Calculated properties

1. Y2ZnP2Br2 (space group R3m, No. 160): DFT-PBE calculated minimum direct band gap 0.271 eV
2. Cd3HgZn2Se6 (space group P3m1, No. 156), -0.75% (0001) biaxial strain: HSE06@PBE calculated minimum direct band gap 0.916 eV
3. zincblende InP: GW (G0W0 from PBEsol) calculated minimum direct band gap 1.168 eV [measured: band gap = 1.35 eV (cubic (-43m))]
4. SnPtS4 (space group P2/m, No. 10), at 1 GPa: HSE06@PBE calculated minimum direct band gap 1.433 eV
5. NbFeSb (space group F-43m), +4.5% uniaxial strain along [001]: DFT-PBE calculated minimum direct band gap 0.927 eV
6. Ag3AsS3 (space group C2/c, No. 15): HSE06@PBE calculated minimum direct band gap 2.741 eV [measured: Ag3AsS3 (R3c): smallest direct gap = 2.17 eV (optical absorption)]
7. ordered PbZr0.5Hf0.5O3 (space group I4mm, No. 107), in the unit cell of Pb2ZrTiO6: DFT-PBEsol calculated minimum direct band gap 2.572 eV
8. Fe2P-type BaCl2: HSE06@PBE calculated minimum direct band gap 5.848 eV
9. LaPb2TaO6 (space group Pmm2): HSE06@PBE calculated minimum direct band gap 3.213 eV
10. zincblende Si0.5Sn0.5: DFT-PBEsol calculated minimum direct band gap 0.628 eV
11. Cs3YBr6 (space group Fm-3m): DFT-PBEsol calculated minimum direct band gap 4.070 eV
12. Zr2TiO6 (space group I4/mmm): DFT-r2SCAN calculated minimum direct band gap 1.919 eV